GdNi3 (R-3m): calculated and measured properties

### Volume
| source | value | notes |
|---|---|---|
| DFT-r2SCAN | 14.26 Å³/atom | calculated |
| DFT-PBE | 14.65 Å³/atom | calculated |
| measured | 14.70 Å³/atom | diffraction |

### Net moment
| source | value | notes |
|---|---|---|
| DFT-r2SCAN | 1.635 μB/atom | calculated |
| DFT-PBE | 1.695 μB/atom | calculated |
| measured | 1.64 μB/atom | roughly |
| measured | 1.637 μB | saturation moment per atom |
| measured | 1.655 μB | saturation moment per atom, polycrystal, 2 K, SQUID hysteresis loops |